Computed values

mTASK gives dimanganese arsenide (space group P4/nmm) a theoretical band gap of 0.0 eV.

DFT (PBEsol) gives rhombohedral germanium monotelluride (+1% biaxial strain in the (0001) plane) a volume of 26 Å³/atom. In the lab, unstrained GeTe (Fm-3m) shows a volume of 27.27 Å³/atom (diffraction).

GAM gives ordered CsMg₂Se₁.₅S₀.₅ (space group Amm2) a theoretical band gap of 0.0 eV.

r2SCAN+rVV10 gives A15 Nb₃Pt (space group Pm3̄n) a volume of 17 Å³/atom. In the lab, it shows a volume of 17.13 Å³/atom (diffraction).

MACE-MPA-0 (machine-learned potential) gives yttrium hafnate (space group C2/m) a formation energy of -3.7 eV/atom.

r2SCAN+SOC predicts that the Ca-Au-Ga compound Ca₂AuGa₃ (space group Cm) has a volume of 21 Å³/atom.

r2SCAN+SOC predicts that Mg3CdZr4Zn4 (space group I4mm) has a volume of 19 Å³/atom.

MACE-MPA-0+D3(BJ) (machine-learned potential) gives ordered Al₀.₂₅In₀.₇₅P₀.₅As₀.₂₅Sb₀.₂₅ (space group P1) (+1% uniaxial strain along [010]) (remark: without LO-TO splitting) a highest zone-center phonon frequency of 415 cm-1.

DFT-LDA predicts that ordered Sn₀.₆Ge₀.₄S₂ (space group P3̄m1) has a volume of 20 Å³/atom.

r2SCAN meta-GGA predicts that Al₂SeSTe (space group Cc) (on the lattice of Ga2SeSTe) has a theoretical smallest direct gap of 3.189 eV.

r2SCAN meta-GGA predicts that the calcium vanadium oxide Ca₂VO₃ (space group C2/m) has a formation energy of -2.9 eV/atom.

DFT (PBEsol) predicts that the indium bismuth antimonide In₄BiSb₃ (space group I4mm) (at 0.5 GPa) (remark: doubtful: it relaxed to a cell whose proportions differ from the given one's by over 8%) has a theoretical band gap of 0.0 eV.

DFT (PBEsol) gives Na₂HfSeO₆ (space group R3̄) a static dielectric constant of 24.

r2SCAN+D3(BJ) predicts that BeCN₂ (space group I4̄m2) has a theoretical smallest direct gap of 4.560 eV.

PET-MAD-S 1.6+D3(BJ) (machine-learned potential) predicts that the barium platinum selenide Ba₂PtSe (space group P4/mmm) has a bulk modulus of 42 GPa.

r2SCAN meta-GGA predicts that cubic Laves phase HfNi₂ has a density of 12.15 g/cm³, a mean distance to the nearest neighbour of 2.567 Å, a lattice constant a of 6.864 Å and a mean distance from the Hf site to its 16 nearest neighbours of 2.877 Å. As measured, it has a = 6.906 Å (diffraction).

HSE06 hybrid DFT predicts that the sodium lithium silver antimonide NaLiAgSb (space group F4̄3m) has a theoretical smallest direct gap of 0.696 eV.

DFT (PBEsol) predicts that CaLa₂AuAl₃Ge₂ (space group Amm2) has a phonon-limited resistivity at 300 K of 86 μΩ cm.

r2SCAN meta-GGA gives BaRh₂GeP (space group Fmm2) a lattice constant a of 5.678 Å, a lattice constant b of 5.680 Å, a lattice constant c of 12.93 Å, a density of 7.115 g/cm³, a mean distance to the nearest neighbour of 2.563 Å and a mean distance from P to its 4 nearest neighbours of 2.312 Å.

r2SCAN meta-GGA gives iron monoaluminide (space group Imma) (at 6 GPa) (remark: doubtful: the cells may differ in a second way, such as a distortion that only some of them made, so their differences needn't come from the stated change) a lowest optical phonon at the zone centre (negative if imaginary) of 103.5 cm⁻¹.

PET-OMAD-S (machine-learned potential) predicts that B2 caesium iodide has a bulk modulus of 12 GPa. In experiments on it, the bulk modulus is 12.8 GPa (CsCl structure, 298 K, adiabatic).

mBEEF predicts that the Mg-Au-Rh compound Mg₂AuRh (space group P4/mmm) has a theoretical band gap of 0.0 eV.

AM05+U+SOC gives MgMnCu₄Si₂S₈ (space group Pm) a largest spin moment on one atom of 4.516 μB and a largest orbital moment on one atom, in size of 0.001 μB.

r2SCAN+D3(BJ) gives the Hf-Mo-Ga compound HfMoGa (space group P4/nmm) a density of states within about 0.4 eV of the Fermi level of 0.399 states/eV per atom.

HSEsol predicts that the tantalum niobium antimonide TaNb₂Sb₃ (space group Imm2) has a theoretical band gap of 0.0 eV.

mBEEF predicts that RhAgCu2 (space group Pmm2) has a theoretical band gap of 0.0 eV.

DFT-LDA predicts that 3R-molybdenum(IV) telluride (+1.5% biaxial strain in the (0001) plane) has an energy relative to the unstrained cell of 5.063 meV/atom and a mean in-plane stress, positive in tension of 2.251 GPa.

DFT (PBEsol) predicts that CaMg3Se4 (space group Cm) has a volume of 28 Å³/atom.

r2SCAN+SOC predicts that CdAlGaSe₃Te (space group P1) has a volume of 28 Å³/atom.

HISS+SOC gives ordered Ba₀.₅Ca₀.₅NiSi (space group P4mm) a volume of 23 Å³/atom.

evGW0@r2SCAN predicts that ilmenite-type lithium metaarsenate has a theoretical smallest direct gap of 7.214 eV.

DFT (PBEsol) gives CaAu2AgZn2 (space group P-3m1) a density of states within about 0.2 eV of the Fermi level of 0.333 states/eV per atom.